Simulation summary

HSE06 with spin-orbit coupling run on Cd2GeS4 [No. 82] finished: calculated band gap = 2.80 eV
PBE0 run on Na2AlSn(PO4)3 [No. 9] finished: calculated band gap = 6.58 eV
G0W0 with spin-orbit coupling run on Bi2OSe2 [No. 129] finished: calculated band gap = 0.65 eV
HSE run on orthorhombic MgGeN2 finished: calculated band gap = 4.15 eV [experiment: MgGeN2 (Pna21): band gap = 4.28 eV (film, optical transmittance)]
HSE run on MgGa2S4 [No. 166] finished: calculated band gap = 2.29 eV
HSE run on NaAs [No. 19] finished: calculated band gap = 1.16 eV
HSE06+D3 run on ScInSe3 [No. 36] finished: calculated band gap = 1.93 eV
HSE run on Cu2SiSe3 [Cc] finished: calculated band gap = 1.40 eV
r²SCAN run on GdUTe4 [No. 44] finished: calculated band gap = 0.00 eV
DD-r²SCANH with spin-orbit coupling run on Hg3BeTe4 [No. 215] finished: calculated band gap = 0.65 eV
GGA-PBEsol run on V12Ge3Sb [No. 47] finished: calculated band gap = 0.00 eV
HSE run on ZnIn2SnO6 [No. 73] finished: calculated band gap = 2.65 eV
HSE run on Ba2Tm2Zn8O13 [No. 8] (remark: 4f levels left out) finished: calculated band gap = 3.19 eV
r²SCAN run on KGd2AgS4 [Cmcm] finished: calculated band gap = 1.68 eV
rev-vdW-DF2 run on Tb2(CN2)3 [No. 12] (remark: 4f levels left out) finished: calculated band gap = 2.36 eV
r²SCAN run on MnAl3 [Pm-3m] finished: calculated band gap = 0.00 eV [experiment: MnAl3 (phase not stated): band gap = 0 eV (metallic, no gap)]
HSE06+D3 run on KSiH3 [Pnma] finished: calculated band gap = 3.00 eV
HSE run on KHg(OCN)3 [No. 62] finished: calculated band gap = 4.86 eV
HSE run on Cd4TeSeS2 [No. 121] finished: calculated band gap = 1.56 eV
HSE run on Li3PS4 [No. 121] finished: calculated band gap = 4.04 eV
G0W0 with spin-orbit coupling run on SnTe [No. 62] finished: calculated band gap = 0.52 eV [experiment: SnTe (NaCl type, Fm-3m): band gap = 0.3 eV]
HSE run on N-Nb2O5 finished: calculated band gap = 3.02 eV [experiment: Nb2O5 (phase not stated): band gap = 3.4 eV (approximate)]
GGA-PBEsol run on Nb2RuB2 [No. 128] finished: calculated band gap = 0.00 eV
r²SCANh run on 8H-ZnS finished: calculated band gap = 3.39 eV [experiment: band gap = 3.83 eV (8H)]
G0W0 with spin-orbit coupling run on KBrO4 [No. 88] finished: calculated band gap = 7.69 eV
HSE run on Cu2FeSiSe4 [No. 31] finished: calculated band gap = 2.12 eV
HSE run on orthorhombic RbBF4 [No. 62] finished: calculated band gap = 10.00 eV
r²SCAN+rVV10 run on Ti2NbZn [No. 225] finished: calculated band gap = 0.00 eV
HSE run on HgCd3Se4 [P-43m] finished: calculated band gap = 1.06 eV
r²SCAN+rVV10 run on RbTlGeS3 [No. 12] finished: calculated band gap = 2.05 eV
r²SCAN+U+rVV10 run on LiCo8O16 [No. 2] finished: calculated band gap = 1.31 eV
HSE run on Mg3MoO6 [No. 148] finished: calculated band gap = 3.95 eV